Computed values

Calculations on D019 WIr3 with optB88-vdW yield a N(E) within ~0.4 eV of E_F of 0.582 states/eV per atom.
Calculations on a 2D form of Sn3SSe5 [R3] (2 layers thick) with LDA yield an electron effective mass of 0.30 m₀.
With PBEsol, we obtain for WMo5 [P2/m] a ΔE_f of 0.00 eV atom⁻¹.
With r2SCAN, we obtain for rhenium substituting for tantalum (ReTa) in AgTaS3 [Cmcm] (1 out of 6) a N(E) within ~0.4 eV of E_F of 0.121 states/eV per atom.
Calculations on arsenic substituting for selenium (AsSe) in Ca2SeTe [R-3m] (1 out of 7) with PBE yield a lattice parameter a of 4.373 Å, a c of 21.42 Å, an average nearest-neighbor distance at the 6-coordinate dopant site of 3.010 Å and a volume change per atom of 0.095 %.
Experimentally, bulk BaCd2As2 (P-3m1) has a band gap of 0.73 eV (powder, photoluminescence). With HSE06@PBE, we obtain for a (10-11)-oriented surface of CaAl2Si2-type BaCd2As2 [P-3m1] (10.4 Å slab) a calculated direct band gap of 0.888 eV.
With PBEsol, we obtain for sodium substituting for calcium (NaCa) in CaCu5 [P6/mmm] (1 out of 6) a N(E) within ~0.4 eV of E_F of 0.372 states/eV per atom.
Calculations on a (11-20)-oriented surface of wurtzite gallium antimonide [P6_3mc] (6.5 Å slab) with PBEsol yield a surface formation energy of 0.51 J/m^2.
With PBEsol, we obtain for Cd substituting for Ga in Al2InGa3Sb6 [P31m] (1 in 9) a lattice parameter a of 7.574 Å, a c of 7.209 Å, an average nearest-neighbor distance at the 4-coordinate dopant site of 2.758 Å and a volume change per atom of 0.396 %.
With PBE, we obtain for a (11-20)-oriented surface of hexagonal molybdenum phosphide (6.4 Å slab) a WF of 4.67 eV.
Calculations on the (100) surface of Na2Au [I4/mcm] (11.1 Å film) with PBE (remark: doubtful) yield a N(E) within ~0.2 eV of E_F of 0.307 states/eV per atom.
Calculations on a (010)-oriented surface of AlBP2 [Cm] (6.6 Å slab) with r2SCAN yield a conduction band minimum below the vacuum level of 4.33 eV.